KCuH2 [#122] by AM05 => volume per atom 13 Å³ per atom
Rb4AlIn3Bi4H4 [#156] by HSE06 => volume per atom 31 Å³ per atom
K4ICl3 [Pm-3m] by PBEsol => volume per atom 34 Å³ per atom
Tl2Cu2GeTe4 [#42] by HSE06 => volume per atom 28 Å³ per atom
SrCuO6I [#149] by SevenNet-l3i5 (machine-learned potential) => volume per atom 14 Å³ per atom
CaRuAsF [#129] by PBEsol => volume per atom 16 Å³ per atom
CsLiMgS2 [#119] by r²SCAN => volume per atom 25 Å³ per atom
SrMn2Ge2 [Fmmm] by PBEsol (remark: doubtful: it relaxed to a cell whose proportions differ from the given one's by over 8%) => volume per atom 18 Å³ per atom
MnSn4Se5 [I4] by MACE-MPA-0 (machine-learned potential) => volume per atom 26 Å³ per atom
Ba7SrS8 [#187] by MACE-MPA-0 (machine-learned potential) => volume per atom 33 Å³ per atom
lanthanum scandium oxide (LaScO3) [#187] by PBEsol => volume per atom 18 Å³ per atom; vs lab value: LaScO3 (Pnma): volume 13.31 Å³/atom (diffraction)
Sc3RuCo2Sn3 [#189] by PET-OMat-S (machine-learned potential) => volume per atom 18 Å³ per atom
Cs2SnCl4I2 [#139] by HSE06 => volume per atom 38 Å³ per atom
Ti5NbTa2C6 [#38] by PBEsol => volume per atom 12 Å³ per atom
MgLa2O4 [#64] by r²SCAN => volume per atom 14 Å³ per atom
RuBiAs [#14] by PBEsol => volume per atom 21 Å³ per atom
Cd2Pb2P3Sb [#5] by r²SCAN => volume per atom 29 Å³ per atom
Y2Sc5N7 [#12] by HSE06 => volume per atom 12 Å³ per atom
CoPd4Ni3 [P3m1] by EAM (force field) => volume per atom 13 Å³ per atom
Ti4RhPd [P4/mmm] by PET-MAD-S 1.6 (machine-learned potential) => volume per atom 16 Å³ per atom
IrPd8 [I4/mmm] by r²SCAN => volume per atom 15 Å³ per atom
half-Heusler ZrNiGe by HSE06 => volume per atom 17 Å³ per atom
strontium hydride fluoride (SrHF) [#129] by PBEsol => volume per atom 16 Å³ per atom
AgCu6 [#71] by PBEsol => volume per atom 12 Å³ per atom
Y2ScAg3S6 [#157] by SevenNet-0+D3(BJ) (machine-learned potential) => volume per atom 22 Å³ per atom
Ba2Cu2CoO2SeS [#65] by PBEsol => volume per atom 17 Å³ per atom
zirconium(IV) selenide (ZrSe2) [#227] by PBEsol => volume per atom 25 Å³ per atom
Ir3Pt [#139] by PBEsol => volume per atom 14 Å³ per atom
SbH4I [#129] by PET-OMAD-S+D3(BJ) (machine-learned potential) => volume per atom 15 Å³ per atom
VNiGe [Pnma] by PBEsol => volume per atom 13 Å³ per atom
TaV3O10 [#1] by r²SCAN => volume per atom 11 Å³ per atom
Sc5As4Se [#71] by PBEsol => volume per atom 20 Å³ per atom